DFT results

When rock-salt ZrC (Fm-3m) (at 10 GPa) is calculated with DFT-PBE, the volume is 12.5 Å³/atom. When ZrC (Fm-3m) at ambient pressure is measured, the volume is 12.98 Å³/atom (298 K, diffraction).
We ran DFT-r2SCAN on GaPSe3 (R-3) and found that its density of states within about 0.2 eV of the Fermi level is 0.416 states/eV per atom.
We ran DFT-HSE06 on GdLuO<sub>3</sub> (P3m1) and found that its net moment is 1.40 μB/atom.
When ordered Mg<sub>0.5</sub>Cd<sub>0.5</sub>Sn<sub>0.5</sub>Ge<sub>0.5</sub>O<sub>3</sub> (R3) (+2% [1-100] uniaxial strain, lateral dimensions fixed) is calculated with HSE06@PBE, the theoretical smallest direct gap is 3.033 eV.
We ran HSE06@PBE on 8H-SiC (P63mc) (+2% biaxial strain in the (0001) plane) and found that its theoretical smallest direct gap is 3.868 eV. Measurements on unstrained SiC (cubic, F-43m) find a smallest direct gap of 6.0 eV (300 K).
We ran DFT-PBEsol on MgCdZnTe3 (P3m1) and found that its hole mass (harmonic mean over directions) is 0.232 m_e.
We ran DFT-PBEsol on Na<sub>2</sub>MgGeO<sub>4</sub> (C2/m) ((001) in-plane biaxial strain of +3%, no out-of-plane cell relaxation) and found that its mean distance to the nearest neighbour is 2.057 Å, its shortest distance from Ge to its first shell of neighbours is 1.881 Å and its longest distance from Ge to its first shell of neighbours is 2.034 Å.
When Hf<sub>4</sub>CN<sub>2</sub> (Cmme) (at 10 gigapascals) is calculated with DFT-PBEsol, the theoretical band gap is 0.00 eV.
When ordered Sn<sub>0.25</sub>Ge<sub>0.75</sub>O<sub>2</sub> (C2/m) (uniaxial [001] strain of +1%) is calculated with GW (G0W0@PBE), the theoretical band gap is 3.49 eV.
When a 2D sheet of GeSe (in the unit cell of GeTe) is calculated with DFT (LDA), the hole mass (harmonic mean over directions) is 0.304 m_e.
We ran AM05 on TiV<sub>3</sub>O<sub>8</sub> (P2/m) and found that its density of states within about 0.4 eV of the Fermi level is 0.497 states/eV per atom, its spin polarisation near the Fermi level is 75.37 % and its largest spin moment on one atom is 0.917 μB.
We ran DFT-PBEsol on TiSi<sub>3</sub>O<sub>8</sub> (Cmmm) and found that its density is 4.250 g/cm³, its mean distance to the nearest neighbour is 1.792 Å, its lattice constant a is 6.025 Å, its lattice constant b is 6.121 Å, its lattice constant c is 5.511 Å and its mean distance from the Ti site to its 6 nearest neighbours is 1.919 Å.
We ran HSE06@PBE on Mg2CdZnS4 (Cm) and found that its theoretical band gap is 3.23 eV.
When GaP is calculated with DFT-PBE, the Poisson's ratio (Hill average) is 0.222, the Vickers hardness (empirical estimate) is 7.736 GPa, the longitudinal speed of sound in a polycrystal is 5.980 km/s, the transverse speed of sound in a polycrystal is 3.574 km/s and the elastic Debye temperature is 427.9 K. Experiment gives GaP (F-43m) a Poisson's ratio of 0.31 (single crystal), a Knoop hardness of 945 kgf/mm², or 9.27 GPa (zincblende), a longitudinal speed of sound of 6.32 km/s (298 K), a transverse speed of sound of 3.75 km/s and a Debye temperature of 456 K (zincblende).
We ran DFT-PBE on TiGe<sub>3</sub>O<sub>8</sub> (C2/m) ((010) biaxial strain, ε = +2%) and found that its mean electron mass is 1.20 m_e.
We ran DFT-PBEsol on ordered Mo<sub>0.5</sub>W<sub>0.5</sub>N (P3m1) and found that its energy of formation is -0.42 eV/atom.
When MgInAlO<sub>4</sub> (R3m) is calculated with r2SCAN+D3(BJ), the volume is 11.0 Å³/atom.
When SrCd<sub>3</sub>F<sub>8</sub> (Pm-3m) (at 4 gigapascals) is calculated with DFT-PBEsol, the lattice constant a is 5.422 Å, the density is 6.008 g/cm³, the mean distance to the nearest neighbour is 2.335 Å, the shortest distance from F to its first shell of neighbours is 2.328 Å, the longest distance from F to its first shell of neighbours is 2.784 Å and the change in volume is -3.629 %.
We ran revTPSS on rocksalt SnSe (Fm-3m) and found that its theoretical band gap is 0.00 eV. As measured, SnSe (orthorhombic distorted rock salt) has a band gap of 0.9 eV (300 K, indirect).
We ran SevenNet-l3i5 (machine-learned potential) on In2GaAlO6 (R3) (remark: without LO-TO splitting) and found that its top optical phonon is 638 cm-1.
When Sn<sub>3</sub>PtS<sub>8</sub> (P-3m1) is calculated with SCAN, the mean electron mass is 0.57 m_e.
When ScPb<sub>2</sub>SbO<sub>6</sub> (P4/mmm) ((100) biaxial strain, ε = +2.4%) is calculated with DFT-HSE06, the theoretical smallest direct gap is 3.256 eV.
When In2GaP3 (Imm2) is calculated with DFT-PBEsol, the lattice constant a is 4.044 Å, the lattice constant b is 12.15 Å, the lattice constant c is 5.741 Å, the density is 4.619 g/cm³ and the mean distance to the nearest neighbour is 2.420 Å.
We ran DFT (LDA) on ZrMoCN (P3m1) (+1.5% uniaxial strain along [0001]) and found that its density of states within about 0.2 eV of the Fermi level is 0.650 states/eV per atom, its mean Fermi velocity is 3.394 10⁵ m/s, its energy relative to the unstrained cell is 2.573 meV/atom and its uniaxial stress, positive in tension is 5.511 GPa.